compound & space group & system & functional & remark & result & lab value \\
\hline
ScSbSeTe2 & - & sheet & HSE06 hybrid DFT & doubtful & electron affinity 4.48 eV & - \\
MnPtNi$_6$ & Pmm2, #25 & constrained to the MnCoNi$_6$ lattice & DFT (PBEsol) & - & mean distance to the nearest neighbour 2.432 Å; mean distance from the Pt site to its 12 nearest neighbours 2.481 Å & - \\
ZrOS & P213 & +2.25% biaxial strain in the (001) plane & DFT (PBE) & - & hole mass (harmonic mean over directions) 0.672 m_e & - \\
BaSc$_2$SnO$_6$ & R32, #155 & under 16 GPa & DFT-LDA & - & theoretical smallest direct gap 1.306 eV & - \\
ordered Zr$_{0.25}$Ti$_{0.75}$N & Pm$\bar{3}$m, #221 & ε_[001] = +1%, uniaxial & DFT (PBEsol) & - & density 5.972 g/cm³; mean distance to the nearest neighbour 2.154 Å; shortest distance from Ti to its first shell of neighbours 2.154 Å; longest distance from Ti to its first shell of neighbours 2.180 Å; mean transverse strain -0.211 % & - \\
LiCH$_3$S$_3$ & Pna2$_1$, #33 & - & PBE+D3 & - & theoretical band gap 2.46 eV & - \\
Hf2SSe3 & Cm & - & rev-vdW-DF2 & - & hole mass (harmonic mean over directions) 0.260 m_e & - \\
ordered Sc$_{0.5}$In$_{0.5}$N & Pmmm, #47 & - & DFT (PBEsol) & - & theoretical band gap 1.09 eV & - \\
Sr$_2$HfO$_4$ & I4/mmm, #139 & constrained to the Sr$_2$TiO$_4$ lattice & SevenNet-0 (machine-learned potential) & without LO-TO splitting & highest zone-center phonon 767 cm-1 & - \\
NaAuCl$_2$ & Amm2, #38 & - & DFT (PBEsol) & - & formation energy -0.79 eV/atom & - \\
Ge$_2$WCrTe$_6$ & - & isolated sheet, +2.4% equibiaxial in-plane strain & DFT (PBEsol) & - & largest spin moment on one atom 2.858 μB; mean in-plane stress, positive in tension 1.091 N/m & - \\
FePtNi6 & P4/mmm & +4.5% biaxial strain in the (001) plane, other dimensions held & DFT (PBEsol) & - & theoretical band gap 0.00 eV & - \\
Hg$_4$Zn$_4$S$_5$Se$_3$ & Cm, #8 & ε_[100] = +3%, uniaxial & DFT (PBEsol) & - & volume 23.6 Å³/atom & - \\
Bi$_3$SbTe$_6$ & - & isolated sheet & RPBE & - & electron affinity 4.32 eV & - \\
ordered Si$_{0.5}$Ge$_{0.5}$ & Pnma, #62 & ε_[010] = +2%, uniaxial & DFT (PBE) & - & longest distance from Si to its first shell of neighbours 2.444 Å; mean transverse strain -0.345 % & - \\
B1 calcium sulphide & - & - & GW (G0W0 from PBE) & - & theoretical band gap 4.19 eV & band gap = 4.4 eV \\
ordered Mg$_{0.75}$Zn$_{0.25}$O & C2/m, #12 & +1% isotropic strain within the (001) plane & DFT (PBE) & - & lowest optical phonon at the zone centre (negative if imaginary) 133.4 cm⁻¹ & - \\
HfZr$_2$TiO$_8$ & C222, #21 & ε_[001] = -0.8%, uniaxial & r2SCAN meta-GGA & - & theoretical smallest direct gap 3.475 eV & - \\
LaFe2P2 & I4/mmm & +1.6% biaxial strain in the (001) plane & DFT (PBE) & - & theoretical band gap 0.00 eV & unstrained LaFe2P2 (I4/mmm): band gap = 0 eV (a metal, no gap) \\
BAs & P-6m2 & - & DFT-LDA & - & elastic constant C33 21.57 GPa; elastic constant C44 6.08 GPa & - \\
Li$_2$BiNbO$_6$ & Amm2, #38 & ε_[010] = -1.5%, uniaxial & B3LYP & - & theoretical smallest direct gap 2.132 eV & - \\
alpha-gallium(III) nitride & - & - & GFN1-xTB (tight binding) & - & bulk modulus 98 GPa & bulk modulus = 200 GPa (recommended rounded value) \\
HfTaC$_2$ & C2/m, #12 & ordered P4/mmm structure & rSCAN & - & density of states within about 0.4 eV of the Fermi level 0.252 states/eV per atom & - \\
rhombohedral elemental bismuth & R$\bar{3}$m, #166 & -0.5% isotropic strain within the (0001) plane & vdW-DF & - & lowest optical phonon at the zone centre (negative if imaginary) 91.82 cm⁻¹ & - \\